Calculated properties

When a two-dimensional (2D) nanosheet of 1T-tin(IV) selenide in P-3m1, trigonal (N = 2 layers) is calculated with PBE+D3(BJ), the electron band mass is 0.31 m₀.

When GaAlO3 in R3c, rhombohedral is calculated with DFT (PBE), the lattice parameter a is 4.937 Å, the lattice parameter c is 13.34 Å, the density is 5.120 g/cm³, the mean nearest-neighbour distance is 1.901 Å and the mean nearest-neighbour (NN) distance of gallium for a coordination number of 6 is 2.028 Å.

We ran DFT (r2SCAN) on W2Cr2P3N in P3m1, trigonal and found that its density of states within about 0.4 eV of the Fermi energy is 0.473 states/eV per atom, its spin polarization near EF is -3.62 % and its largest single-site spin moment (m_max) is 2.784 μ_B.

We ran HSE06@PBE on Mg3Zn3S5Se in P3m1, trigonal and found that its theoretical maximum bandgap in the neighbourhood of the Fermi energy is 2.888 eV and its theoretical highest occupied to lowest unoccupied eigenvalue gap is 2.888 eV.

We ran vdW-DF on the (110) surface of TiTaGe2Si2 in F222 (4.2 Å film) (remark: doubtful: it includes the strain energy of another functional's geometry) and found that its E_surf is 1.02 J/m^2.

When a neutral S vacancy in MoSSe in Pnma (24-atom cell, from the pure elements) is calculated with DFT (LDA) (remark: doubtful: it includes the strain energy of another functional's geometry), the defect formation energy is 3.65 eV.

When a neutral silicon vacancy defect (Vac_{Si}) (site 3 of 3) in ordered Sn0.4Si0.6C in R3m, rhombohedral (30-atom simulation cell) is calculated with DFT (PBE) (remark: doubtful: the moment doesn't fit the electron count, so bands are partly filled on this k-mesh), the total spin moment per cell is 1.678 μ_B and the largest single-site spin moment (m_max) is 0.714 μ_B.

We ran HSE06@PBE on a neutral Ge-on-S antisite in Ge4SSe3 in Pm (32-atom cell) (remark: doubtful) and found that its theoretical maximum bandgap in the neighbourhood of the Fermi energy is 0.656 eV. Experimentally, GeS0.25Se0.75 (alloy, Pnma) has a band gap of 1.27 eV (nanostructure, diffuse reflectance).

When the (110) surface plane of K2NaCl3 in I4/mmm, tetragonal (12.4 Å thin film) is calculated with HSE06@PBE, the theoretical energy gap is 6.08 eV.

When NiFe in R-3m is calculated with EAM (force field), the volume is 10.6 Å³/atom. Experiment gives NiFe (P4/mmm) a volume of 11.49 Å³/atom (diffraction).

When BaNbSbO6 in P312, trigonal is calculated with DFT (r2SCAN), the heat of formation is -2.55 eV per atom.

When Ta3W5 in Pmmm, orthorhombic is calculated with DFT (r2SCAN), the lattice parameter a is 3.211 Å, the b is 4.529 Å, the lattice parameter c is 9.134 Å, the density is 18.28 g/cm³, the mean nearest-neighbour distance is 2.767 Å and the mean nearest-neighbour (NN) distance of tungsten for a coordination number of 8 is 2.780 Å.

We ran LDA (VWN)+U on a two-dimensional (2D) nanosheet of MnPtS4 in P2/m, monoclinic (N = 2 layers) and found that its largest single-site spin moment (m_max) is 3.425 μ_B.

When a neutral native rubidium interstitial (Rb_{i}) in RbMg2AsSe in I-4m2, tetragonal (-1% biaxial epitaxial strain on (001) (ordered-phase indexing), 25-atom simulation cell) is calculated with DFT (r2SCAN), the theoretical maximum bandgap in the neighbourhood of the Fermi energy is 0.866 eV and the theoretical highest occupied to lowest unoccupied eigenvalue gap is 0.000 eV.

When Li2La2In11Ga in Fmm2, orthorhombic is calculated with PET-OMat-S (machine-learned potential), the volume is 25.2 Å³/atom.

When a bismuth-for-selenium substitution (Bi_{Se}) (site 1 of 2) in Zn3S2Se in P3m1, trigonal (1 out of 8) is calculated with DFT (LDA) (remark: doubtful: the moment doesn't fit the electron count, so bands are partly filled on this k-mesh), the total spin moment per cell is 0.556 μ_B and the largest single-site spin moment (m_max) is 0.234 μ_B.

We ran DFT (PBE) on the (100) surface plane of ordered InP0.8As0.2 in I-4m2, tetragonal (6.4 Å thin film) and found that its mean nearest-neighbour distance is 2.577 Å, its z_max − z_min of the slab's atomic positions is 4.887 Å and its closest atom–atom distance is 2.547 Å.

When the (100) surface plane of Bi2OSe2 in P4/nmm, tetragonal (8.1 Å thin film) is calculated with DFT (PBEsol), the CBM depth below vacuum is 4.49 eV.

When α-cristobalite GeO2 in P41212 is calculated with PW91, the theoretical energy gap is 3.10 eV. As measured, GeO2 (rutile, P42/mnm) has an optical gap of 5.35 eV (direct-allowed transition).

We ran rSCAN on the (110) surface plane of cubic lithium sulphide (4.0 Å thin film) and found that its theoretical energy gap is 3.80 eV.

When an indium-for-silicon substitution (In_{Si}) in silicon carbide in I-4m2, tetragonal (-1.2% (001) epitaxial strain, dopant fraction 1/16) is calculated with DFT (PBE), the energy of substitution is 4.56 eV.

When the (100) surface of Cu2Sb-type MnAlGe in P4/nmm (7.7 Å film) is calculated with DFT (LDA), the density of states within about 0.2 eV of the Fermi energy is 0.618 states/eV per atom, the spin polarization near EF is -11.58 % and the largest single-site spin moment (m_max) is 3.083 μ_B.

When a two-dimensional (2D) nanosheet of 3R graphite (carbon) (N = 4 layers) is calculated with hybrid DFT (HSE06), the workfunction is 4.31 eV. When C (graphene monolayer, P63/mmc) is measured, the work function is 4.4 eV (monolayer, UPS).

When the (100) surface plane of copper antimony disulfide in Pnma, orthorhombic (12.0 Å thin film) is calculated with DFT (PBEsol), the CBM depth below vacuum is 4.85 eV. In experiments on CuSbS2 (Pnma), the electron affinity is 3.43 eV (XPS).